marcasite ferrous disulfide (Pnnm), -2% (001) biaxial strain; GGA-PBE; cell length a 4.348 Å; unit cell dimension b 5.302 Å; c lattice constant 3.425 Å; volumetric mass density 5.045 g/cm3; average nearest-neighbor distance 2.188 Å; shortest S–X distance (X in the first shell) 2.188 Å [measured: FeS2 (Pnnm): a = 4.445, b = 5.425, c = 3.386 Å (diffraction, on the paper's own axes); unstrained FeS2 (marcasite, Pnnm): density 4.89 g/cm³]
tetragonal Ti5Ni15B (P4/mmm); GGA-PBE; cell length a 3.694 Å; c lattice constant 17.89 Å